Simulation summary

orthorhombic YIn<sub>2</sub>N<sub>3</sub> (#71) by PBEsol => calculated band gap 0.2 eV
orthorhombic lead dichloride, (010) plane strained biaxially by +2.25%, remaining dimensions unchanged by PBE0@PBE => calculated band gap 5.5 eV [experimental value: unstrained PbCl2 (orthorhombic, Pnma): band gap = 4.86 eV (5 K, from n=1 and n=2 excitons, assumed hydrogenic, exciton series)]
Mg2HfSnO6 (Fm-3m), at 4.5 GPa by r2SCAN => calculated band gap 1.8 eV
tetragonal PtZnSeTe (#123), +2.4% [110] uniaxial strain by PBEsol => calculated band gap 0.0 eV
cubic MoCoSi (#216), biaxially strained by -1% in the (001) plane by PBE => calculated band gap 0.0 eV
Mg5ZnO6 (C2/m) by HSE06@PBE => calculated band gap 5.6 eV
Rb2NaAgTi2O6 (C2) by PBEsol => calculated band gap 2.3 eV
trigonal yttrium oxyselenide (Y<sub>2</sub>O<sub>2</sub>Se) (#164) by HSE03 => calculated band gap 3.0 eV
C5Si7 (P3m1) by PBE => calculated band gap 0.0 eV
tetragonal Ni<sub>3</sub>Ag<sub>4</sub> (#139) by PBEsol => calculated band gap 0.0 eV
cubic bismuth trioxide (Bi<sub>2</sub>O<sub>3</sub>) (#227) by HSE06@PBE => calculated band gap 3.9 eV [experimental value: Bi2O3 (phase not stated): band gap = 2.8 eV (n-type electrode)]
orthorhombic TiNbGe<sub>2</sub> (#65), sheared by +2.4% between the [010] and [001] axes by PBEsol => calculated band gap 0.0 eV
orthorhombic RbLuSn<sub>2</sub>O<sub>6</sub> (#38), at a pressure of 1.5 GPa by HSE06@PBE => calculated band gap 3.1 eV
orthorhombic barium lead oxide (BaPbO<sub>3</sub>) (#74), under uniaxial strain of -1.5% in the [100] direction, other dimensions fixed by HSE06@PBE => calculated band gap 0.5 eV
rhombohedral Li<sub>8</sub>ZrO<sub>6</sub> (#148), sheared by +5.4% between the [11-20] and [1-100] axes by PBEsol => calculated band gap 4.9 eV
trigonal ordered Sc<sub>0.75</sub>Ga<sub>0.25</sub>N (#164) by PBE => calculated band gap 1.3 eV
trigonal ordered HfS<sub>0.5</sub>Se<sub>1.5</sub> (#164), biaxially strained by +2% in the (0001) plane by HSE06@PBE => calculated band gap 1.3 eV [experimental value: unstrained HfS0.5Se1.5 (alloy, P-3m1): band gap = 1.35 eV (300 K, optical absorption edge)]
rhombohedral AgCuPdSn (#160), lattice fixed to that of AgCuNiSn by PBEsol => calculated band gap 0.0 eV
trigonal Be<sub>3</sub>CS (#156) by HSE06@PBE => calculated band gap 2.3 eV
antifluorite disodium selenide (#225), -1% [001] uniaxial strain by MS2 => calculated band gap 2.7 eV
cubic Ba<sub>2</sub>ZrTiO<sub>6</sub> (#225), +1% [001] uniaxial strain by HSE06 => calculated band gap 3.9 eV [experimental value: unstrained Ba2ZrTiO6 (alloy, Pm-3m): band gap = 3.3 eV (diffuse reflectance)]
rhombohedral scandium trichloride (ScCl<sub>3</sub>) (#148) by HSE06+D3(BJ) => calculated band gap 5.2 eV
trigonal Sb<sub>4</sub>Al<sub>2</sub>P<sub>3</sub>As<sub>3</sub> (#156), at a pressure of 1 GPa by PBE+D3(BJ) => calculated band gap 0.0 eV
trigonal GaBP<sub>2</sub> (#156) by GW (G0W0@PBE) => calculated band gap 1.0 eV
rhombohedral Hf<sub>5</sub>CO<sub>4</sub> (#166), lattice fixed to that of Hf<sub>5</sub>CN<sub>4</sub> by PBEsol => calculated band gap 0.0 eV
trigonal Ga<sub>3</sub>AlIn<sub>2</sub>N<sub>6</sub> (#157), -3% [1-100] uniaxial strain by PW91 => calculated band gap 1.3 eV
rhombohedral GaBSb<sub>2</sub> (#160), lattice fixed to that of InBSb<sub>2</sub> by r2SCAN+D3(BJ) => calculated band gap 0.0 eV
Sn2ZnO3 (C2/m), +1% biaxial strain in the (001) plane by HSE06@PBE => calculated band gap 1.9 eV
orthorhombic FeCoPdNi (#47) by vdW-DF-cx => calculated band gap 0.0 eV
hexagonal AsNbS<sub>4</sub> (#187), lattice fixed to that of SbNbS<sub>4</sub> by PBE+D3(BJ) => calculated band gap 0.0 eV
tetragonal ThGeSe (#139), under uniaxial strain of +2.4% in the [100] direction, other dimensions fixed by PBEsol => calculated band gap 0.0 eV
MoCo2Ge (Fm-3m) by r2SCAN => calculated band gap 0.0 eV